| Compound | Space group | Case | measured | Theory | Remark | Result |
|---|---|---|---|---|---|---|
| orthorhombic In3RhGa2 | Immm | constrained to the Mg3RhGa2 lattice | - | PBEsol | without LO-TO splitting | highest phonon wavenumber at q = 0 (without LO–TO splitting) 222 cm^-1 |
| CsNa2BiBr6 | R3 | -1.2% biaxial strain in the (0001) plane | - | r2SCAN | - | atomic volume 35.0 Å^3/atom |
| monoclinic Ti4RhAu7 | C2/m | - | - | r2SCAN | - | magnetic moment 0.41 μB/atom |
| anhydrite (calcium sulfate) | - | +0.8% strain applied along the [100] axis | - | PBEsol | - | elastic strain energy 0.282 meV/atom; σ_uniaxial (tensile > 0) 0.885 GPa |
| MoNi5 | Cmmm | - | - | MACE-MPA-0 (machine-learned potential) | - | K0 204 GPa |
| Ba2AlNbO6 | Fm-3m | +1% uniaxial strain along [111] | - | r2SCAN | without LO-TO splitting | highest phonon wavenumber at q = 0 (without LO–TO splitting) 754 cm^-1 |
| orthorhombic Au2AgZn | Cmmm | - | - | LDA | - | formation energy per atom -0.13 eV per atom |
| tetragonal LaCuGa2Al4 | P4/mmm | - | - | HSE06 | - | N(E) within ~0.2 eV of EF 0.206 states/eV per atom; Hill-averaged shear modulus GH 46.85 GPa; Hill-averaged Young's modulus 118.5 GPa; C11 115.9 GPa; C12 63.78 GPa; C13 59.28 GPa |
| monoclinic ordered Al1.5Ga0.5O3 | Pc | +1% strain applied along the [010] axis | - | HSE06+BSE | - | refractive index at λ = 589 nm from the Bethe–Salpeter equation 1.922 |
| YPd5Te | P4/mmm | - | - | PBEsol | - | intrinsic resistivity at 300 K 41.8 micro-ohm cm |
| rhombohedral BaNiCu2 | R-3m | - | - | optB86b-vdW | - | formation energy per atom -0.04 eV per atom |
| cubic ZrRuIrAl | F-43m | - | - | rev-vdW-DF2 | - | Hill-averaged shear modulus GH 107.1 GPa; Hill-averaged Young's modulus 275.0 GPa; C11 360.3 GPa; C12 138.5 GPa; C44 104.6 GPa; Poisson's ratio (Hill) 0.284 |
| Cu3Sn | P63/mmc | +2.25% shear strain between [1-100] and [11-20] | - | HSE06 | - | N(E) within ~0.2 eV of EF 0.195 states/eV per atom; elastic strain energy 0.246 meV/atom; stress in shear 0.479 GPa |
| trigonal GaAl5N6 | P31m | - | - | PBEsol | - | transverse elastic wave velocity in the polycrystal 5.587 km/s; elastic-constant Debye temperature TD 840.8 K |
| monoclinic W2SnSe3S2Te | Cm | - | - | rVV10 | - | atomic volume 23.9 Å^3/atom |
| trigonal Zr2TaSe4Te2 | P3m1 | - | - | BEEF-vdW | - | formation energy per atom -0.96 eV per atom |
| rhombohedral TiVC2 | R3m | - | - | PBEsol | - | atomic volume 9.5 Å^3/atom |
| rhombohedral Ge2Bi2Se5 | R3m | - | - | rev-vdW-DF2 | - | K0 34 GPa |
| rhombohedral Ni3PtAu4 | R-3m | - | - | r2SCAN | - | density ρ 16.09 g/cm3; mean nearest-neighbour (NN) spacing 2.737 Å; a-axis length 5.589 Å; lattice constant c 13.27 Å; average distance from Pt to its 12 nearest neighbors 2.766 Å; average distance from Ni to its 12 nearest neighbors 2.766 Å |
| In2AlGaN3Sb | Cm | on the lattice of In2AlGaN3As | - | r2SCAN | - | frequency of the lowest Γ-point optical mode (negative values denote imaginary frequencies) 36.71 cm^-1 |
| rhombohedral CaLaS2 | R-3m | - | - | r2SCAN | - | intrinsic resistivity at 300 K 35.8 micro-ohm cm |
| tetragonal CuAgCoBr4 | I-4 | +3% strain applied along the [110] axis | - | PBEsol | - | magnetic moment 0.43 μB/atom |
| tetragonal ordered In0.5Ga0.5Bi | I-42d | - | - | r2SCAN | - | N(E) within ~0.2 eV of EF 0.046 states/eV per atom |
| γ-MoNi3 | - | - | a = 5.06 Å (oP8, on the paper's own axes) | PBEsol | - | a-axis length 4.179 Å; cell length b 4.968 Å; lattice constant c 4.405 Å; density ρ 9.880 g/cm3; mean nearest-neighbour (NN) spacing 2.477 Å |
| hexagonal TiCoSi | P-62m | - | - | AM05 | doubtful: the average over energy may be far from the value at the Fermi level itself, and can even change the other way | N(E) within ~0.2 eV of EF 0.725 states/eV per atom |
| trigonal SnBi4O7 | P-3m1 | - | - | rVV10 | without LO-TO splitting | highest phonon wavenumber at q = 0 (without LO–TO splitting) 363 cm^-1 |
| Cd3Zn2Se3Te2 | Cm | - | - | HISS | - | hole effective mass mh* harmonically averaged over directions 0.430 m_e |
| rhombohedral CsKAuCl | R3m | - | - | PBEsol | - | max. Γ phonon freq. (computed cell) 125.7 cm^-1 |
| cubic dicopper antimonide (Cu2Sb) | Fm-3m | - | Cu2Sb (P4/nmm): volume = 16.28 Å³/atom (diffraction) | r2SCAN+D3(BJ)-ATM | - | atomic volume 17.9 Å^3/atom |
| trigonal Zr4Si2CN | P-3m1 | -1.5% (0001) biaxial strain | - | PBEsol | without LO-TO splitting | highest phonon wavenumber at q = 0 (without LO–TO splitting) 594 cm^-1 |
| orthorhombic LaAgAu3 | Imm2 | - | - | mBEEF | - | N(E) within ~0.4 eV of EF 0.391 states/eV per atom |
| FeSi-type RuSi | P213 | -0.5% uniaxial strain along [110] | - | HSE06 | without LO-TO splitting | highest phonon wavenumber at q = 0 (without LO–TO splitting) 462 cm^-1 |